Computed values

| formula | space group | system | experimental value | method | result |
|---|---|---|---|---|---|
| Zn12GaAl3Sb8Te10 | P1 | - | - | r2SCAN+rVV10 | mass per unit volume 5.33 g/cc; energy above the convex hull of competing phases 39 meV/atom; atomization energy per atom 2.75 eV per atom |
| Sn4Se3S | Pm | - | Sn4Se3S (alloy, Pnma): band gap = 0.99 eV (77 K) | hybrid DFT (HSE06) | theoretical band gap 1.0 eV |
| grumiplucite (Bi2HgS4) | C2/m | - | - | DD-r2SCANH with spin-orbit coupling | bandgap difference (lowest direct − fundamental, DD-r2SCANH) 0.00 eV |
| Mg3TiO4 | Pm-3m | - | - | DFT (r2SCAN) | shear modulus μ 119 GPa; modulus of elasticity 289 GPa |
| Ag2InBSe4 | I-4 | - | - | DFT (r2SCAN) | mean atomic volume 23 Å^3/atom |
| FeZnGa2 | P42/mnm | double counting: fixed, bands: r2scan, kelvin: 600 | - | r2SCAN+DMFT at 600 K with a fixed double counting, paramagnetic, with an assumed rate for phonons | electrical resistivity at 600 K from dynamical mean-field theory 220 μΩ·cm |
| K5NaNi4O8 | Amm2 | - | - | r2SCAN+U | theoretical direct band gap 0.85 eV |
| CsCl-type PdIn | - | - | - | r2SCAN+rVV10, from the Fermi surface | mean plasma energy ħω_p 8.07 eV |
| IrAlSi | Aea2 | temperature: 300, carriers: holes, doping: 19 | - | AMSET in r2SCAN with spin-orbit coupling | AMSET hole drift mobility at T = 300 K 1399 cm2/V·s; thermoelectric power from AMSET for 10¹⁹ holes/cm³ at 300 K 84 uV/K; maximum p-type power factor at 300 K from AMSET 10.9 μW/(cm K²) |
| 4H-silicon carbide | - | - | Young's modulus = 440 GPa (mixed 4H and 6H, ceramic, 1 wt% C added, 0.22 wt% O in powder, mainly 6H); SiC (alpha, P63mc): shear modulus = 192 GPa (293 K) | r2SCAN+rVV10 | shear modulus μ 202 GPa; modulus of elasticity 469 GPa |
| Co3Mn7O11 | P1 | - | - | Boltzmann equation in r2SCAN+U | relative contribution of phonon coherences to the lattice thermal conductivity at 300 K (BTE, r2SCAN+U) 20.97 %; mean phonon Γ/ω at 300 K (r2SCAN+U BTE) 4.01 % |
| SrNb2N4 | P2_1/c | - | - | Meep, on r2SCAN with the gap of HSE06 | WGP extinction ratio at 193 nm 36.6 dB; wire grid polarizer transmission (193 nm) 27 % |
| PaUTi | C2/m | - | - | DFT (r2SCAN) | mean atomic volume 20 Å^3/atom |
| silver antimony telluride (AgSbTe2) | R3m | - | AgSbTe2 (Fm-3m): density = 7.12 g/cm³ (composition may be Ag19Sb29Te52) | r2SCAN+rVV10 | mass per unit volume 6.40 g/cc; energy above the convex hull of competing phases 66 meV/atom; atomization energy per atom 2.79 eV per atom |
| Y2NiRh(111) surface | Fm-3m | without spin polarization | - | DFT (r2SCAN) | surface energy per unit area 1.3 J/m^2 |
| LiInSe2 | I41/amd | - | - | r2SCAN+rVV10 | shear modulus μ 32.3 GPa; modulus of elasticity 78.7 GPa |